Task: estimate the DFT-r2SCAN result for Na2IrN [Immm, orthorhombic].
Answer: mean atomic volume 18 Å³ per atom

Q: What does r2SCAN+rVV10 give for MgInSbTe [Pca21, orthorhombic]?
A: The mean atomic volume is 34 Å³ per atom.

Q: What does DFT-r2SCAN give for ZrAuGa [P-6m2, hexagonal]?
A: The mean atomic volume is 19 Å³ per atom.

Q: What does HSE06+D3 give for CuI [Pnma, orthorhombic]?
A: The mean atomic volume is 25 Å³ per atom.
Experiment gives CuI (F-43m) a volume of 27.74 Å³/atom (diffraction).

Q: What does r2SCAN+rVV10 give for BiZnReO7 [P-3, trigonal]?
A: The mean atomic volume is 14 Å³ per atom.

Q: What does DFT-r2SCAN give for TiCoNi13Zn8GaAl6 [Amm2]?
A: The mean atomic volume is 12 Å³ per atom.

Task: estimate the DFT-r2SCAN result for Mn7Co16OsSi8 [Fm-3m, cubic].
Answer: mean atomic volume 11 Å³ per atom

Q: What does DFT-r2SCAN give for CsTa3MoSi8N16 [Pmm2, orthorhombic]?
A: The mean atomic volume is 13 Å³ per atom.

Q: What does r2SCAN+D4 give for alpha-GeSe [Pnma]?
A: The mean atomic volume is 24 Å³ per atom.
Experimentally, GeSe (Pnma) has a volume of 22.91 Å³/atom (diffraction).

Q: What does r2SCAN+rVV10 give for MgZnSbN3 [Cmc21]?
A: The mean atomic volume is 13 Å³ per atom.

Task: estimate the DFT-r2SCAN result for BaSc4Fe2Sb2 [P4/mmm, tetragonal].
Answer: mean atomic volume 25 Å³ per atom

Task: estimate the DFT-r2SCAN result for MnGaAl2 [I4/mmm, tetragonal].
Answer: mean atomic volume 15 Å³ per atom

Q: What does DFT-r2SCAN give for half-Heusler MgPtSb?
A: The mean atomic volume is 21 Å³ per atom.

Task: estimate the DFT-r2SCAN result for Ca3ZnO4 [P3121, trigonal].
Answer: mean atomic volume 13 Å³ per atom

Q: What does r2SCAN+rVV10 give for tetragonal CaTiO3 perovskite?
A: The mean atomic volume is 11 Å³ per atom.
Experimentally, it has a volume of 11.76 Å³/atom (298 K, diffraction).

Task: estimate the DFT-r2SCAN result for LiNiSn [P21/m, monoclinic].
Answer: mean atomic volume 15 Å³ per atom

Q: What does DFT-r2SCAN give for Sr5Mg24Ge18 [Cmmm]?
A: The mean atomic volume is 23 Å³ per atom.

Task: estimate the r2SCAN+U+rVV10 result for LiNiPO4 [Cmcm].
Answer: mean atomic volume 9 Å³ per atom
Experiment gives LiNiPO4 (Pnma) a volume of 9.81 Å³/atom (diffraction).

Task: estimate the DFT-r2SCAN result for Ca2Cu3Be4Al3 [Cmmm, orthorhombic].
Answer: mean atomic volume 15 Å³ per atom

Task: estimate the r2SCAN+rVV10 result for Ir3OsSb3Te2S3 [R3, rhombohedral].
Answer: mean atomic volume 20 Å³ per atom

Task: estimate the DFT-r2SCAN result for Sr10Ca2Ga4Al10O32Te [I-4].
Answer: mean atomic volume 16 Å³ per atom

Q: What does DFT-r2SCAN give for ZnAl2Te4 [I-4, tetragonal]?
A: The mean atomic volume is 31 Å³ per atom.

Q: What does DFT-PBEsol give for KBaScWO6 [F-43m, cubic]?
A: The mean atomic volume is 13 Å³ per atom.

Task: estimate the DFT-r2SCAN result for TiTaN [P21/m, monoclinic].
Answer: mean atomic volume 13 Å³ per atom

Task: estimate the DFT-r2SCAN result for ZnGa5HfN7 [C222, orthorhombic].
Answer: mean atomic volume 12 Å³ per atom

Task: estimate the r2SCAN+rVV10 result for Cs3TaO4 [P213].
Answer: mean atomic volume 24 Å³ per atom

Task: estimate the DFT-r2SCAN result for LiSbO2 [C2/c, monoclinic].
Answer: mean atomic volume 16 Å³ per atom

Q: What does r2SCAN+rVV10 give for K2Ba5Pt4Zn4C12 [P-3m1, trigonal]?
A: The mean atomic volume is 20 Å³ per atom.

Q: What does DFT-r2SCAN give for TlInGa2N4 [I-42m, tetragonal]?
A: The mean atomic volume is 14 Å³ per atom.

Task: estimate the HSEsol result for Cs4CuInGe2S8 [C2].
Answer: mean atomic volume 30 Å³ per atom

Q: What does HSE06+D3 give for BiCuF8 [P-1, triclinic]?
A: The mean atomic volume is 14 Å³ per atom.

Task: estimate the r2SCAN+rVV10 result for K8Sr8Sn8HCl39 [P1, triclinic].
Answer: mean atomic volume 26 Å³ per atom